DFT results

MnBa$_{2}$O$_{3}$ (Immm, no. 71) was studied in HSEsol, where its calculated band gap equals 0.0 eV.
Within DFT (LDA), Ti2Zr2BiSb (Cmcm) (remark: doubtful: it includes the strain energy of another functional's geometry) is found to have an enthalpy of formation of -0.4 eV/atom.
Within hybrid DFT (HSE06), W$_{4}$MoTa$_{3}$ (P4/mmm, no. 123) (remark: without LO-TO splitting) is found to have a top zone-centre optical mode of 265 cm-1.
Within hybrid DFT (HSE06), V8Au (I4/mmm) (+2% biaxial strain in the (001) plane) is found to have a mean density of states in a window of roughly ±0.2 eV centred on E$_{F}$ of 0.695 states/eV per atom, a total energy per atom referenced to zero strain of 9.251 meV atom⁻¹ and an average in-plane stress (tensile positive) of 5.551 GPa.
GaIn$_{3}$Cd$_{2}$O$_{8}$ (R-3m, no. 166) was studied in vdW-DF-cx, where its calculated smallest valence-to-conduction band gap at the same k-point equals 1.085 eV.
Within WC, Cs2AuCdI (P4/nmm) is found to have a calculated band gap of 0.0 eV.
Pb$_{2}$TeI$_{2}$ (R-3m, no. 166) was studied in optB88-vdW (remark: without LO-TO splitting), where its top zone-centre optical mode equals 111 cm-1.
Within DFT (PBEsol), GaIr$_{2}$Mo (P4/mmm, no. 123) is found to have a mean density of states in a window of roughly ±0.2 eV centred on E$_{F}$ of 0.414 states/eV per atom, an average Fermi velocity of 5.976 10⁵ m/s, a G$_{VRH}$ of 133.7 GPa, an aggregate Young's modulus Y (VRH) of 346.9 GPa, a C$_{11}$ of 544.3 GPa and a C$_{12}$ of 124.5 GPa.
Ti3Te2Se (R32) was studied in PET-OMat-S (machine-learned potential), where its minimum optical phonon frequency ω$_{min}$ at the Γ point (imaginary modes negative) equals 112.5 cm-1.
Within DFT (PBEsol), BiAlBa$_{2}$O$_{6}$ (Fm-3m, no. 225) (remark: without LO-TO splitting) is found to have a top zone-centre optical mode of 676 cm-1.
Within PET-OMat-S (machine-learned potential), Zn$_{4}$MgS$_{3}$Te$_{2}$ (I-4m2, no. 119) is found to have a bulk elastic modulus of 53 GPa.
Within hybrid DFT (HSE06), Mg$_{2}$Rb$_{2}$H$_{4}$ClF (I4/mmm, no. 139) (remark: doubtful: the cell and its end members may not have kept one structure) is found to have an energy of mixing ΔE$_{mix}$ (reference states: RbMgH$_{2}$F and RbMgH$_{2}$Cl, both in space group P4/mmm) of 22.00 meV atom⁻¹.
Within HSEsol, MoO3 (Pnna) is found to have a calculated band gap of 3.0 eV. In experiments on MoO3 (α, orthorhombic, Pnma), the optical gap is 3.1 eV (powder, 298 K, approximate, UV-Vis diffuse reflectance).
Within hybrid DFT (HSE06), PbY$_{2}$CdO$_{6}$ (R3, no. 146) (lattice parameters set to CdBi$_{2}$PbO$_{6}$ values) (remark: without LO-TO splitting) is found to have a top zone-centre optical mode of 520 cm-1.
Within PET-MAD-S 1.6 (machine-learned potential), TlHgInCl6 (P312) is found to have a C$_{44}$ of 6.17 GPa, a Voigt-Reuss-Hill Poisson ratio ν$_{VRH}$ of 0.378, a longitudinal wave velocity of the polycrystalline aggregate of 2.322 km/s, a transverse wave speed c$_{T}$ in a polycrystalline solid of 1.027 km/s and a Debye temperature from elastic wave velocities of 109.5 K.
VRh (P4/mmm) was studied in DFT (r2SCAN), where its atomic volume equals 13 Å3/atom. In experiments on it, the volume is 13.58 Å³/atom (diffraction).
In$_{2}$AgSbTe$_{2}$ (I-4m2, no. 119) was studied in hybrid DFT (HSE06), where its calculated smallest valence-to-conduction band gap at the same k-point equals 0.476 eV and its hole conductivity effective mass (directional harmonic mean) equals 0.121 m₀.
YBi3S4Se2 (Pm) was studied in PET-OMAD-S+D3(BJ) (machine-learned potential), where its G$_{VRH}$ equals 23.84 GPa, its aggregate Young's modulus Y (VRH) equals 59.74 GPa, its highest Gamma-point phonon wavenumber of the calculated cell equals 270.8 cm-1, its energy of mixing ΔE$_{mix}$ (reference states: Bi$_{2}$S$_{2}$Se and Y$_{2}$S$_{2}$Se, both in space group R-3m) equals 11.45 meV atom⁻¹ and its Voigt-Reuss-Hill Poisson ratio ν$_{VRH}$ equals 0.253.
Within DFT (r2SCAN), NbMo (Imma) is found to have an atomic volume of 17 Å3/atom.
Within HISS, Na$_{2}$K$_{4}$PSb (P-6m2, no. 187) is found to have a C$_{13}$ of 7.74 GPa, a C$_{33}$ of 30.67 GPa, a C$_{44}$ of 9.45 GPa, a Voigt-Reuss-Hill Poisson ratio ν$_{VRH}$ of 0.241, a longitudinal wave velocity of the polycrystalline aggregate of 3.819 km/s and a transverse wave speed c$_{T}$ in a polycrystalline solid of 2.232 km/s.
CsBrF$_{2}$ (Pnnm, no. 58) (+1.5% biaxial (010) strain at constant perpendicular cell length) was studied in hybrid DFT (HSE06), where its calculated smallest valence-to-conduction band gap at the same k-point equals 5.272 eV.
Within hybrid DFT (HSE06), FePd$_{7}$ (Fm-3m, no. 225) is found to have a minimum optical phonon frequency ω$_{min}$ at the Γ point (imaginary modes negative) of 61.40 cm-1.
MgHf2C (P63/mmc) was studied in sX-LDA, where its calculated band gap equals 0.0 eV.
Nb$_{4}$GeSn$_{3}$ (P-43m, no. 215) was studied in DFT (PBEsol) (remark: without LO-TO splitting), where its top zone-centre optical mode equals 264 cm-1.
In$_{3}$MgBa$_{2}$ (Cm, no. 8) (+1.5% biaxial (001) strain at constant perpendicular cell length) was studied in mBEEF, where its mean density of states in a window of roughly ±0.2 eV centred on E$_{F}$ equals 0.500 states/eV per atom.
RuGe (P6/mmm) (on the lattice of FeGe) was studied in DFT (PBEsol), where its magnetic moment equals 0.0 μ_B/atom.
PtV$_{5}$ (C2/m, no. 12) was studied in PET-MAD-S 1.6 (machine-learned potential) (remark: without LO-TO splitting), where its top zone-centre optical mode equals 350 cm-1.
Within r²SCANh, cinnabar CdTe (P3121) (+2.4% biaxial strain in the (10-10) plane, other dimensions held) is found to have a calculated smallest valence-to-conduction band gap at the same k-point of 1.111 eV. Experimentally, unstrained CdTe (F-43m) has a band gap of 1.5 eV (bulk).
Within DSH+SOC, Hg$_{2}$Na$_{2}$TeSe (C2/m, no. 12) is found to have a calculated smallest valence-to-conduction band gap at the same k-point of 2.073 eV.
Ru$_{2}$MoZr$_{3}$ (P4/mmm, no. 123) was studied in DFT (LDA) (remark: doubtful: it includes the strain energy of another functional's geometry), where its enthalpy of formation equals -0.4 eV/atom.
Within hybrid DFT (HSE06), Ga$_{2}$CuCo (I-4m2, no. 119) is found to have a mean density of states in a window of roughly ±0.2 eV centred on E$_{F}$ of 0.220 states/eV per atom and an average Fermi velocity of 7.286 10⁵ m/s.
Within DFT (LDA), AuCs$_{2}$P (Cmcm, no. 63) is found to have a calculated band gap of 0.5 eV.